First-principles data

Task: estimate the PET-OMat-S (machine-learned potential) result for Ti2PtPdSi2 (Pmn21) (+2.4% uniaxial strain along [001], other dimensions held).
Answer: elastic strain energy 7.956 meV atom⁻¹ and uniaxial normal stress (compression negative) 6.876 GPa

Q: What does PBE+D3(BJ) give for BaBiS2F (P4/nmm, No. 129)?
A: The harmonic average of the effective mass of holes over crystal directions is 0.810 m_0.

Q: What does DFT (PBEsol) give for W3GeSi5 (Fmm2) (at 2.5 GPa)?
A: The longest Ge–X distance (X = first-shell neighbor) is 2.646 Å and the relative change in volume ΔV/V_0 is -1.080 %.

Q: What does PET-OMAD-S (machine-learned potential) give for gamma-TaNO (biaxial ε_∥ = +0.8%, (001) plane)?
A: The V/N is 13.5 Å³ per atom.
As measured, unstrained TaNO (C2/m) has a volume of 13.51 Å³/atom (diffraction).

Q: What does optB88-vdW give for Pd2CoAl (P3m1, No. 156) (P = 2.5 GPa)?
A: The calculated band-gap energy is 0.00 eV.

Q: What does SevenNet-l3i5 (machine-learned potential) give for LuSi2TaO8 (I-4m2, No. 119)?
A: The bulk modulus B is 220 GPa.

Q: What does DFT (PBEsol) give for ScCoH2 (Pmmm, No. 47)?
A: The lowest optical phonon frequency at Γ (imaginary shown as negative) is 122.7 1/cm.

Task: estimate the EAM (force field) result for CoPtNi (P3m1).
Answer: bulk modulus B 187 GPa

Task: estimate the DFT (PBEsol) result for a 2D form of FeI2 (iron diiodide) (in-plane ε_xx = ε_yy = +2%) (remark: not the ground state).
Answer: net spin moment 1.33 μB per atom

Q: What does PET-OMat-S (machine-learned potential) give for BiSc2InN4 (P4/mmm, No. 123) (biaxial ε_∥ = +2%, (001) plane)?
A: The elastic strain energy is 9.704 meV atom⁻¹ and the mean in-plane normal stress in the tension-positive convention is 5.539 GPa.

Q: What does DFT (PBEsol) give for Cs3LuBr6 (Fm-3m, No. 225)?
A: The V/N is 44.0 Å³ per atom.

Task: estimate the PET-OMat-S (machine-learned potential) result for Si3P4 (P63/m).
Answer: V/N 21.8 Å³ per atom